With HSE06@PBE, we obtain for ordered Mg₀.₇₅Zn₀.₂₅O in P6̄m2, no. 187 a computed band-gap energy of 4.18 eV.
With revTPSS, we obtain for YH₂F in P4/mmm, no. 123 a computed band-gap energy of 3.11 eV.
Calculations on Sn₂HfSiO₈ in Cmm2, no. 35 with PBE0 yield a computed band-gap energy of 4.55 eV.
With PBE, we obtain for ordered Sc₀.₂₅In₀.₅Ga₀.₂₅N in Cm, no. 8 (biaxially strained by -1% in the (001) plane) a computed band-gap energy of 1.05 eV.
With GLLB-SC, we obtain for HfZr₂O₆ in P3̄m1, no. 164 (pressure: 8 GPa) a computed band-gap energy of 6.43 eV.
With HSEsol, we obtain for YSc₃Al₂N₆ in C2, no. 5 (biaxially strained by +2% in the (001) plane) (remark: doubtful: the step to a band edge, which was taken from another method's bands, may not hold here) a computed band-gap energy of 1.53 eV.
Calculations on NiCoIn in P6₃/mmc, no. 194 with PW91 yield a computed band-gap energy of 0.00 eV.
Calculations on Ge2N2O in Cc (+0.5% uniaxial strain along [010]) with WC yield a computed band-gap energy of 2.46 eV.
Calculations on V₂GaO₄ in Fd3̄m, no. 227 (biaxially strained by -1% in the (110) plane) with AM05 yield a computed band-gap energy of 0.00 eV.
With r2SCAN, we obtain for ordered K₀.₅Li₀.₅TaO₃ in R3, no. 146 (biaxially strained by -0.75% in the (0001) plane) a computed band-gap energy of 3.53 eV.
With PBE, we obtain for BaPbTiSnO6 in I-4 a computed band-gap energy of 2.85 eV.
When MgZn2O3 (alloy, P63mc) is measured, the band gap is 3.99 eV (film, optical transmission). Calculations on MgZn₂O₃ in Cm, no. 8 (+1% [010] uniaxial strain) with HSE06@PBE yield a computed band-gap energy of 3.14 eV.